## ZrF2 (P63/mmc)
r2SCAN+rVV10 results
ΔEf: -3.2 eV/atom

## monoclinic Fe2MoO6 (P2_1/c, monoclinic)
r2SCAN+U results
net spin moment: 0.0 μB/atom

## Mn4O5(OH)3 (Cm)
r2SCAN+U results
shear modulus μ: 81 GPa
E-modulus: 202 GPa

## monoclinic BeBPSO8 (P2, monoclinic)
r²SCAN results
volume: 11 Å^3/atom

## tetragonal Na2BeO2 (I-42d, tetragonal)
r²SCAN results
net spin moment: 0.0 μB/atom

## PdGeAs2 (Pbcn)
r2SCAN+rVV10 results
net spin moment: 0.0 μB/atom

## CoSc2VN4 (P-1)
HSE results
ΔEf: -1.3 eV/atom

## triclinic ScW2N5 (P-1, triclinic)
r²SCAN results
remark: without spin-orbit coupling
calculated band gap Eg: 0.1 eV

## triclinic Ni3VO5 (P-1, triclinic)
r2SCAN+U results
ΔEf: -1.6 eV/atom

## monoclinic SrAgAl (C2/m, monoclinic)
r²SCAN results
ρ_calc: 4.84 g/cm³
formation energy with respect to competing phases: 10 meV per atom
cohesion energy: 3.04 eV/atom
DOS(EF): 0.53 per eV per atom

## monoclinic Y4Ge (P2_1/c, monoclinic)
r²SCAN results
ΔEf: -0.4 eV/atom

## orthorhombic Sr12Co4MnGa6RhAs6O18 (C222, orthorhombic)
GGA-PBEsol results
net spin moment: 0.0 μB/atom

## orthorhombic HfGeAs2 (Pmm2, orthorhombic)
r2SCAN+rVV10 results
net spin moment: 0.0 μB/atom

## theta-TaN (P-6m2), no spin
r²SCAN results
volume: 11 Å^3/atom
observed: TaN (P-6m2): volume = 10.78 Å³/atom (diffraction)

## rhombohedral Fe3ScO6 (R32, rhombohedral)
HSE results
volume: 10 Å^3/atom

## tetragonal HfMnZn2 (I4/mmm, tetragonal)
r²SCAN results
ΔEf: -0.1 eV/atom